Q: What does GGA-PBE give for VNbO4 (space group No. 7)?
A: The volume is 11.2 Å³ per atom.

Q: What does GGA-PBEsol give for GeSiO4 (space group No. 65)?
A: The volume is 8.6 Å³ per atom.

Q: What does SevenNet-l3i5 (machine-learned potential) give for Au7Cu3 (space group No. 5) ((100) plane strained biaxially by -1.5%)?
A: The volume is 16.3 Å³ per atom.

Task: estimate the PBE+U result for GdMo2Os4Fe6 (space group No. 71).
Answer: volume 14.9 Å³ per atom

Measurements on Cd (P63/mmc) find a volume of 21.59 Å³/atom (diffraction).
Task: estimate the r²SCAN result for hcp cadmium (space group No. 194).
Answer: volume 22.0 Å³ per atom

Task: estimate the MACE-MPA-0 (machine-learned potential) result for Pb2SbVO6 (space group No. 38) (uniaxial [010] strain of +2%).
Answer: volume 13.7 Å³ per atom

Q: What does PET-OMAD-S (machine-learned potential) give for NaSnP (space group No. 186) ((10-10) plane strained biaxially by +1%)?
A: The volume is 25.4 Å³ per atom.

Q: What does GGA-PBEsol give for Ag5CuSn6 (space group No. 164)?
A: The volume is 21.7 Å³ per atom.